Calculated properties

BaNi3Zn2 (P6/mmm, hexagonal) by MACE-MPA-0 (machine-learned potential) → elastic constant C44 32.43 GPa, Poisson's ratio (Hill average) 0.308, longitudinal speed of sound in a polycrystal 3.922 km/s, transverse speed of sound in a polycrystal 2.066 km/s, elastic Debye temperature 267.9 K
Ca2PdAu (Fm-3m, cubic), +1% biaxial strain in the (110) plane by DFT-HSE06 → lowest optical phonon at the zone centre (negative if imaginary) 42.07 cm⁻¹
Sc4Co (I4/m), -0.5% biaxial strain in the (100) plane by DFT-r2SCAN → density of states within about 0.2 eV of the Fermi level 1.097 states/eV per atom, energy relative to the unstrained cell 0.212 meV/atom, mean in-plane stress, positive in tension -0.381 GPa
ordered Cs0.5Rb0.5LaO2 (P-6m2, hexagonal), +3% biaxial strain in the (0001) plane, other dimensions held by r²SCAN+D3(BJ) → theoretical smallest direct gap 3.593 eV
MgSeO (P213, cubic) by MGGAC (remark: doubtful) → mean electron mass 1.32 electron masses
YRuIr (Imma, orthorhombic) by DFT (LDA) (remark: doubtful: it includes the strain energy of another functional's geometry) → energy of formation -0.55 eV per atom
Sr5ZnO6 (C2/m) by DFT-HSE06 → theoretical smallest direct gap 4.243 eV
AlCu (Cm, monoclinic) by BEEF-vdW → volume 13.7 Å³ per atom [expt.: AlCu (C2/m): volume 14.03 Å³/atom (diffraction)]
Cr4In (I4/m) by DFT-r2SCAN → volume 13.0 Å³ per atom
CsZnBiBr6 (P312, trigonal) by DFT-r2SCAN (remark: doubtful: two programs disagree under PBEsol) → hole mass (harmonic mean over directions) 5.612 m_e
fct iron platinum by r²SCAN-L → density of states within about 0.2 eV of the Fermi level 0.651 states/eV per atom, mean Fermi velocity 5.129 10⁵ m/s, spin polarisation near the Fermi level -45.34 %, largest spin moment on one atom 3.025 μB [expt.: ordered moment 2.8 μB (for Fe, by neutron diffraction, on a bulk sample)]
Mn2PtNi9 (P-3m1, trigonal) by PBEsol+SOC → net moment 1.01 μB per atom
Rb5AuO2Te (P4/mmm, tetragonal) by DFT-r2SCAN → volume 34.0 Å³ per atom
ZrHfZn (I4mm, tetragonal) by N12 → lowest optical phonon at the zone centre (negative if imaginary) 139.1 cm⁻¹
Tl6WO12 (R-3, rhombohedral) by DFT-r2SCAN → energy of formation -1.11 eV per atom
Mg6InSn (P-6m2, hexagonal) by AM05 → volume 22.2 Å³ per atom